Computed values

crystal, symmetry, case, measured, method, remark, result
BiSb3Se3Te3, Cm, "sheet, 1 layer", -, PBE0@PBE, -, E_vac − E_CBM 4.1 eV
RhGe (001), #62, thickness t = 13.0 Å, -, DFT (r2SCAN), doubtful: it includes the strain energy of another functional's geometry, surface energy γ 1.6 J/m²
MoSiC₂, #160, "Moᵢ⁰ center, vs. pure elements, 28 atoms/cell", -, DFT-PBEsol, -, formation energy 2.2 eV
BaPCl, Cc, "(010) surface, 4.7 Å film", -, DFT-PBE, -, valence band maximum below the vacuum level 3.7 eV
Ti2ZrSSe5, P3m1, "neutral S vacancy, 36-atom cell", -, r2SCAN+rVV10, -, D(E) averaged from about 0.4 eV below to about 0.4 eV above E_F 0.306 states/eV per atom
Cs2AgInBr5Cl, I4mm, -, -, DFT-PBEsol, -, heat of formation -1.3 eV per atom
ordered MoS₁.₂₅Se₀.₇₅, #156, "V_Se⁰ center (site 1 of 3), simulation box of 36 atoms", -, PBE+D3(BJ), -, mean outward relaxation of the nearest neighbours around the defect -0.031 Å; max. displacement of host atoms 0.032 Å
ordered Cs₀.₂₅Rb₀.₂₅Na₀.₅HO, #8, -, -, DFT-PBE, doubtful: the cell and its end members may not have kept one structure, "energy of mixing ΔE_mix (reference states: RbNaH₂O₂ and CsNaH₂O₂, both in space group Pm) 1.295 meV atom⁻¹"
fluorite-type SrCl2, Fm-3m, "neutral Cl vacancy, 24-atom cell", undoped SrCl2 (Fm-3m): band gap = 7.5 eV (Cl K and L2), hybrid DFT (HSE06), -, calculated widest band gap in the vicinity of the Fermi level 4.705 eV; calculated E_gap (HOMO-LUMO) 0.996 eV; total magnetic moment per cell 1 μ_B; maximum atom-resolved spin moment 0.025 μ_B
Zr2TiS3Se3, R3, "sheet, 2 layers", -, DFT (LDA), doubtful, valence band maximum below the vacuum level 5.8 eV
PtNiSi₂ (100), #31, thickness t = 7.0 Å, -, DFT (r2SCAN), -, ⟨d_NN⟩ 2.301 Å; extent of the slab's atomic coordinates along the surface normal 5.239 Å; shortest interatomic distance 2.224 Å
In₂GaAsSb₂ (010), #44, thickness t = 11.4 Å, -, DFT-PBEsol, -, workfunction 4.2 eV
ScGe₂SbTe₅, #156, "Zr_Sc center, site fraction 1/4", -, rev-vdW-DF2, doubtful, total magnetic moment per cell 0.334 μ_B; maximum atom-resolved spin moment 0.104 μ_B
Fe2Sc3InS8, R-3m, -, -, DFT-PBE, -, volume per atom 21 Å3/atom
MoRuAl4, Cmmm, "In substituting for Al (next to 9 Al, 2 Mo and 3 Ru), 1 in 24", -, RPBE, -, D(E) averaged from about 0.4 eV below to about 0.4 eV above E_F 0.823 states/eV per atom
ScCu₂InO₄, #12, -, -, MACE-MPA-0 (machine-learned potential), -, volume per atom 14 Å3/atom
AgFeMo₂O₈, #3, -, -, DFT (r2SCAN), not the ground state, maximum atom-resolved spin moment 3.786 μ_B
ordered Cs₀.₂₅K₀.₇₅I₀.₅Br₀.₅, #139, -, -, MS2, doubtful: it includes the strain energy of another functional's geometry, heat of formation -1.8 eV per atom
ordered Cs₀.₂₅K₀.₇₅I₀.₂₅Br₀.₇₅, #221, "V_Cs⁰ center, simulation box of 32 atoms", -, PBE0, "doubtful: the run may have ended in a false, metastable or unconverged electronic or spin state", calculated widest band gap in the vicinity of the Fermi level 3.422 eV; calculated E_gap (HOMO-LUMO) 2.429 eV; maximum atom-resolved spin moment 0.142 μ_B
InGaAlBSb4, Cm, "(010) surface, 10.7 Å film", -, DFT (LDA), doubtful: it includes the strain energy of another functional's geometry, surface energy γ 0.4 J/m²
Mo5B2Si, Fmmm, "Zn substituting for Si, 1 in 4", -, DFT (LDA), doubtful: it includes the strain energy of another functional's geometry, ΔE_sub 1.4 eV
Ti₄VCN₄ (001), #71, thickness t = 14.9 Å, -, DFT-PBE, doubtful: it includes the strain energy of another functional's geometry, surface energy γ 2.7 J/m²
ZrTi₂N₃, #139, -, -, MACE-MPA-0 (machine-learned potential), -, volume per atom 11 Å3/atom
Ge₃Bi₃Sb₂AsSe₁₂, -, two-dimensional (2D) nanosheet, -, r2SCAN+rVV10, -, calculated bandgap 0.2 eV